{"formula": "ordered Mg0.5Zn1.5Ag", "sg": "P6/mmm, No. 191", "case": "cell parameters taken from MgPd2Zn3", "xc": "HSE06", "calculated VBM–CBM gap [eV]": 0.00}
{"formula": "Pb2Sn2SeTe3", "sg": "R3m, No. 160", "xc": "r2SCAN", "calculated VBM–CBM gap [eV]": 0.59}
{"formula": "In3GaS3Se3", "sg": "R3, No. 146", "xc": "SCAN", "calculated VBM–CBM gap [eV]": 0.00}
{"formula": "BaIn2O4", "sg": "Fd-3m", "case": "at 1.5 GPa", "xc": "HSE06", "calculated VBM–CBM gap [eV]": 3.13, "experimental value": "BaIn2O4 (monoclinic, P21/c) at ambient pressure: band gap 2.8 eV (powder, diffuse reflectance)"}
{"formula": "ordered Cd0.5Zn0.5Se", "sg": "I-42d, No. 122", "xc": "HSE06", "calculated VBM–CBM gap [eV]": 1.83, "experimental value": "Cd0.5Zn0.5Se (alloy, F-43m): band gap 2.1 eV (experimental value quoted from Adachi's 2009 compilation)"}
{"formula": "CaY2InS", "sg": "P4/mmm, No. 123", "xc": "PBEsol", "calculated VBM–CBM gap [eV]": 0.00}
{"formula": "Rb2AgAlI6", "sg": "Fm-3m, No. 225", "xc": "HSE06", "calculated VBM–CBM gap [eV]": 0.80}
{"formula": "Zn5S4Te", "sg": "R3m", "case": "at 1.5 GPa", "xc": "r2SCAN", "calculated VBM–CBM gap [eV]": 0.75}